We ran MACE-MPA-0 (machine-learned potential) on CdFe2SiP (space group I4mm) and found that its E_form is -0.23 eV atom⁻¹.

We ran PET-MAD-S 1.6 (machine-learned potential) on Li2PtSn (space group F-43m) and found that its E_form is -0.70 eV atom⁻¹.

When WCu2Ni (space group P4/mmm) is calculated with r2SCAN+rVV10, the E_form is 0.48 eV atom⁻¹.

We ran r2SCAN+D3(BJ) on SrHe2TiF6 (space group Fm-3m) and found that its E_form is -3.13 eV atom⁻¹.

We ran PBEsol on Ca4Ag3AuP4 (space group Imm2) and found that its E_form is -0.82 eV atom⁻¹.

When CaPtGe (space group P6_3/mmc) is calculated with vdW-DF-cx (remark: doubtful: it includes the strain energy of another functional's geometry), the E_form is -0.85 eV atom⁻¹.

When YZn2Si (space group Amm2) is calculated with PET-OMat-S (machine-learned potential), the E_form is -0.39 eV atom⁻¹.

We ran SCAN on nickel monoboride (space group Cmcm) and found that its E_form is -0.25 eV atom⁻¹. Experimentally, NiB (Cmcm) has a formation enthalpy of -46 kJ/mol (quoted from thermochemical reference data).

When barium diazide (space group P2_1/m) is calculated with vdW-DF, the E_form is -0.33 eV atom⁻¹. Experimentally, BaN6 (P21/m) has a formation enthalpy of -22.3 kJ/mol (298.15 K).

When MgAgGaTe3 (space group Cm) is calculated with PBEsol, the E_form is -0.40 eV atom⁻¹.

When BaPdTe2 (space group I-4m2) is calculated with WC, the E_form is -0.99 eV atom⁻¹.

We ran r2SCAN+SOC on Ag2HgGaF6 (space group C2/m) and found that its E_form is -1.84 eV atom⁻¹.

When SbPSSe2 (space group Cm) is calculated with r2SCAN+D3(BJ), the E_form is -0.12 eV atom⁻¹.

When Hf3Pd3CuAu2In3 (space group Imm2) is calculated with r²SCAN, the E_form is -0.55 eV atom⁻¹.

When RuGa3 (space group P4_2/mnm) is calculated with LDA (remark: doubtful: it includes the strain energy of another functional's geometry), the E_form is -0.38 eV atom⁻¹.

When Rb2HSeI (space group P2_1/m) is calculated with PBEsol, the E_form is -1.07 eV atom⁻¹.